First-principles data

Pb6HgZnSe8 (P2/m), -1.2% biaxial strain in the (001) plane
functional: GFN1-xTB (tight binding)
volume: 24.8 Å³ per atom

BaSr2O3 (P-3m1), -1% uniaxial strain along [0001]
functional: SevenNet-l3i5 (machine-learned potential)
volume: 19.0 Å³ per atom

theta-tantalum(III) nitride (#187), biaxially strained by +3% in the (0001) plane
functional: r2SCAN
volume: 11.4 Å³ per atom
measured: unstrained TaN (P-6m2): volume 10.78 Å³/atom (diffraction)

HfTi2Nb2N5 (#160), -3% [11-20] uniaxial strain
functional: r2SCAN
volume: 10.3 Å³ per atom

ordered Cs0.75Rb0.25Cl (#123)
functional: PBE
volume: 35.9 Å³ per atom

SnReS3Se (P3m1)
functional: vdW-DF
volume: 23.7 Å³ per atom

ordered YSc2.5Al0.5N4 (#21)
functional: r2SCAN
volume: 12.0 Å³ per atom

LuAuGe (#186), +1% [0001] uniaxial strain
functional: MACE-MPA-0 (machine-learned potential)
volume: 20.3 Å³ per atom
measured: unstrained LuAuGe (P63mc): volume 19.68 Å³/atom (diffraction)

GaAl2AsSb2 (#156), biaxially strained by -2.25% in the (0001) plane
functional: LDA
volume: 25.3 Å³ per atom

Cd2SeTe (P-4m2)
functional: LDA
volume: 30.1 Å³ per atom

Ca2SbNbTe6 (#164)
functional: PET-OMat-S (machine-learned potential)
volume: 36.2 Å³ per atom

ordered ZnS0.25Se0.5Te0.25 (#8)
functional: Stillinger-Weber (force field)
volume: 23.5 Å³ per atom